HSE06 predicts that InGa2AlP4 (P-4m2) has a calculated smallest direct gap of 2.135 eV.
PBEsol predicts that Zr2VRu3Si3 (Amm2) has a density of states within about 0.2 eV of the Fermi level of 0.631 states/eV per atom, a spin polarisation near the Fermi level of 14.50 % and a largest spin moment on one atom of 0.826 μB.
PBE gives Ag (Fm-3m) a volume of 17.8 Å³ per atom. Experiment gives it a volume of 17.05 Å³/atom (293 K, diffraction).
LDA gives MnFeNi2 (Pmmm) (remark: not the ground state) a magnetic moment of 1.38 μB per atom.
PBEsol gives Ni5Ga3 (Cmmm) a lattice constant a of 6.669 Å, a lattice constant b of 7.427 Å, a lattice constant c of 3.697 Å, a density of 9.118 g/cm³ and a mean distance to the nearest neighbour of 2.436 Å. As measured, it has a = 6.72, b = 7.53, c = 3.77 Å (diffraction, on the paper's own axes).
revPBE gives PtNiSi (F-43m) a volume of 15.0 Å³ per atom.
PBE+rVV10L predicts that Janus SnSSe (remark: doubtful: it includes the strain energy of another functional's geometry) has a formation energy of -0.39 eV per atom.
PBE+U predicts that NaMnO2 (P2/c) has a largest spin moment on one atom of 3.781 μB. In the lab, NaMnO2 (C2/m) shows an ordered moment of 2.92 μB (for Mn, neutron powder diffraction).